First-principles data

[PBE0@PBE] Ge3O9Sb2, isolated sheet, +1% uniaxial strain in its plane, at right angles to a shortest lattice vector: calculated band gap = 6.32 eV
[PBE+D2] α-OSn [P4/nmm], -1.6% biaxial strain in the (001) plane: calculated band gap = 0.00 eV; vs measured: unstrained OSn (P4/nmm): band gap = 0.7 eV
[SevenNet-l3i5 (machine-learned potential)] Fe4GeSi3 [R3]: volume = 11.3 Å³/atom
[GGA-PBEsol] cubic lead ruthenium oxide PbRuO3 [Pm-3m], at 10 GPa: net magnetic moment = 0.20 μB/atom
[HSE06@PBE] orthorhombic lithium carbide LiC [Immm], +3% biaxial strain in the (010) plane, other dimensions held: calculated smallest direct gap = 4.710 eV
[PBE+D3(BJ)] rock salt IRb: volume = 49.0 Å³/atom; vs measured: volume = 49.21 Å³/atom (diffraction)
[GGA-PBEsol] hexagonal tantalum niobium tungsten carbide Ta2NbWC4 [P-6m2], -3% biaxial strain in the (0001) plane, other dimensions held: density of states within about 0.2 eV of the Fermi level = 0.596 states/eV per atom, energy relative to the unstrained cell = 51.11 meV/atom, mean in-plane stress, positive in tension = -26.24 GPa
[r²SCAN] Mg2Zn2SeTe3 [Fmm2], -1% uniaxial strain along [100]: energy relative to the unstrained cell = 0.522 meV/atom, uniaxial stress, positive in tension = -0.555 GPa
[CHGNet 0.3.0 (machine-learned potential)] hexagonal tin oxide SnO2 [P6222] (remark: without LO-TO splitting): highest zone-center phonon frequency = 825 cm-1; vs measured: SnO2 (rutile, P42/mnm): highest zone-centre phonon = 782 cm⁻¹ (single crystal, B2g)
[r²SCAN] Mo3S4Se2, isolated sheet (remark: doubtful): electron affinity = 4.56 eV
[MACE-MPA-0 (machine-learned potential)] V2S5 [I4/mmm], at 1.5 GPa: volume = 28.8 Å³/atom
[MACE-MPA-0 (machine-learned potential)] trigonal CSiSnTa [P3m1] (remark: without LO-TO splitting): highest zone-center phonon frequency = 736 cm-1
[GGA-PBE] Rh2O3(III)-type In2O3, +3% biaxial strain in the (001) plane: longest distance from O to its first shell of neighbours = 2.390 Å, strain normal to the (001) plane = -2.800 %
[GGA-PBE] trigonal nickel telluride Ni5Te8 [P-3m1], +1.6% biaxial strain in the (11-20) plane: lattice constant a = 7.920 Å, lattice constant c = 5.423 Å, density = 7.514 g/cm³, mean distance to the nearest neighbour = 2.618 Å, shortest distance from Te to its first shell of neighbours = 2.607 Å, longest distance from Te to its first shell of neighbours = 2.684 Å
[GGA-PBEsol] trigonal C4Si3Ta [P3m1]: density of states within about 0.2 eV of the Fermi level = 0.355 states/eV per atom
[GGA-PBEsol] Mn2VSbS5, sheet: mean distance to the nearest neighbour = 2.487 Å, height between the outermost atoms = 11.86 Å, lattice constant a = 3.588 Å, mean distance from the S site to its first shell of neighbours = 2.555 Å